Calculated properties

KBa$_{3}$Sn$_{2}$TaO$_{10}$ (P4/nmm) / DFT (r2SCAN) / B$_{0}$: 125 GPa
Ca$_{2}$YAl$_{3}$Hf$_{2}$O$_{12}$ (I4$_{1}$/acd) / DFT (r2SCAN) / cell volume per atom: 12.1 Å³ per atom
Zr$_{10}$Pb$_{3}$B$_{16}$ (P3m1) / DFT (r2SCAN) / formation energy with respect to competing phases: 31 meV atom⁻¹
triclinic Ca₅CdWO₆F₆ (P1) / DFT (r2SCAN) / elastic shear modulus: 47 GPa / Young modulus: 123 GPa
PtAg (P4/mmm) / DFT (r2SCAN) / density ρ: 15.55 g/cc / cohesive energy: 4.24 eV atom⁻¹ / N(E$_{F}$): 0.511 per eV per atom
NdMg5Ni (Cmcm) / DFT (r2SCAN) (remark: 4f levels left out) / calculated band gap E$_{g}$: 0.00 eV
ordered WTe$_{0.5}$Se$_{1.5}$ (P$\bar{6}$m2) / r2SCAN+rVV10 / density ρ: 9.26 g/cc / formation energy with respect to competing phases: 34 meV atom⁻¹ / cohesive energy: 5.00 eV atom⁻¹
Cd23PtSe24 (Cm), (010) surface / DFT (r2SCAN) (remark: perhaps lowered by a distortion) / surface energy γ: 0.39 J m⁻²
Y$_{2}$CoSe (Cmcm) / DFT (r2SCAN) / ΔE$_{f}$: -1.07 eV atom⁻¹
Sc$_{2}$Hf$_{2}$C$_{3}$Cl$_{2}$ (P$\bar{3}$m1) / DFT (r2SCAN) / ΔE$_{f}$: -1.48 eV atom⁻¹
LiSr2Mg2GaN4 (P21/m) / DFT (r2SCAN) / density ρ: 4.31 g/cc / formation energy with respect to competing phases: 3 meV atom⁻¹ / cohesive energy: 3.87 eV atom⁻¹
AlZr$_{3}$Ge$_{2}$Te$_{3}$ (Pmmn) / DFT (r2SCAN) / B$_{0}$: 88 GPa
Lu2NiGe6 (C2/m), (221) surface, no spin / r2SCAN+rVV10 / surface energy γ: 1.38 J m⁻²
RhCu2Be3 (P4/mmm), (103) surface / DFT (r2SCAN) / surface energy γ: 2.06 J m⁻²
monoclinic CdMnSiO₅ (C2/c) / DFT (r2SCAN) / elastic shear modulus: 75 GPa / Young modulus: 193 GPa
Mg9Zn2GaSe12 (Cm) / DFT (r2SCAN) / lightest principal electron mass: 0.34 m₀ / heaviest principal electron mass: 1.68 m₀ / vertical energy gap from the conduction band edge to the next band up: 0.62 eV / smallest splitting between the lowest and next conduction bands near the conduction band minimum: 0.56 eV / magnitude of the exchange splitting of the conduction band edge: 0.00 eV / minimum eigenvalue of the hole effective-mass tensor: 0.55 m₀
BeGaPTe (R3m) / r2SCAN+rVV10 / magnetic moment: 0.00 μB per atom
Zr$_{2}$WC$_{3}$ (P6$_{3}$/mmc) / DFT (r2SCAN) / ΔE$_{f}$: -0.71 eV atom⁻¹
(100)-oriented Zn$_{4}$Ta$_{2}$O$_{9}$ surface (C2/c) / DFT (r2SCAN) / VBM depth below vacuum: 6.58 eV
Rb$_{4}$Lu$_{3}$BiO$_{8}$ (P6$_{3}$/mmc) / G₀W₀@r2SCAN / calculated G₀W₀ quasiparticle band gap: 4.44 eV
(001)-oriented K$_{7}$Cu$_{6}$Au$_{22}$ surface (C2/m) / DFT (r2SCAN) / surface energy γ: 0.17 J m⁻²
La$_{5}$LuSi$_{12}$N$_{22}$ (P4nc) / PBEsol ΔSCF, scaled to measurement / est. first 4f-to-5d transition energy of Ce(III) in absorption: 2.68 eV
ReB2-type WB$_{2}$ / DFT (r2SCAN) / density ρ: 11.93 g/cc / formation energy with respect to competing phases: -33 meV atom⁻¹ / cohesive energy: 7.15 eV atom⁻¹ / N(E$_{F}$): 0.11 per eV per atom [experimental value: WB2 (hexagonal): density 12.75 g/cm³]
Cu15In8GaAl8S32 (P-4) / r2SCANh / ΔE$_{f}$: -0.82 eV atom⁻¹
ThAuH (Cmcm), (111) surface / DFT (r2SCAN) / surface energy γ: 1.17 J m⁻²
KIr4Al3As (P4/nmm) / r2SCAN+rVV10 / elastic shear modulus: 52 GPa / Young modulus: 128 GPa
WMnIr2 (P4/mmm) / DFT (r2SCAN) / net transport spin polarization along the majority-spin direction: 0.00 % / minimum plasma energy ħω_p over all directions: 2.55 eV / largest principal value of the plasma frequency tensor: 5.67 eV / ρ × λ: 11.9 10⁻¹⁶ Ω m² / best-axis ρλ product: 9.0 10⁻¹⁶ Ω m² / resistivity–mean free path product along the least favorable axis: 33.7 10⁻¹⁶ Ω m²
Mg$_{25}$SnSe$_{27}$ (I4mm), anion: Se / r2SCAN+rVV10 / hydrolysis energy (forming H$_{2}$Se): -0.40 eV per H₂O
Ti$_{4}$GaAs (P$\bar{6}$m2) / DFT (r2SCAN) / density ρ: 5.95 g/cc / formation energy with respect to competing phases: 84 meV atom⁻¹ / cohesive energy: 4.69 eV atom⁻¹ / N(E$_{F}$): 0.11 per eV per atom
CaHgMo$_{2}$O$_{8}$ (P$\bar{1}$) / r2SCAN+rVV10 / magnetic moment: 0.00 μB per atom
γ-TiCu / DFT (r2SCAN) / ΔE$_{f}$: -0.14 eV atom⁻¹ [experimental value: formation enthalpy -22.2 kJ/mol (powder, calorimetry)]
Pb$_{2}$Pa$_{2}$O$_{7}$ (Fd$\bar{3}$m) / r2SCAN+rVV10 / elastic shear modulus: 49 GPa / Young modulus: 130 GPa